HSE03 gives orthorhombic MgSiN2 (Pna21) (+2.4% uniaxial strain along [010], other dimensions held) a calculated band gap E$_g$ of 5.0 eV. When unstrained MgSiN2 (wurtzite-type superstructure, orthorhombic, Pna21) is measured, the band gap is 5.6 eV (powder, X-ray absorption and emission spectroscopy).

EAM (force field) gives Ag$_6$Mo (Fm$\bar{3}$m) (-1.5% uniaxial deformation along [111], cell otherwise fixed) a strain-induced change in total energy of 2.304 meV atom⁻¹ and a uniaxial normal stress (compression negative) of -2.641 GPa.

LAK predicts that cubic cesium lead tribromide (Pm$\bar{3}$m) has a m$_e$* of 0.25 m_e.

SevenNet-0 (machine-learned potential) predicts that NiFe$_3$B$_4$ (Pmn2$_1$) ((100)-plane biaxial strain: +2.25%) has a strain-induced change in total energy of 4.997 meV atom⁻¹ and a ⟨σ$_∥$⟩ (tension positive) of 4.332 GPa.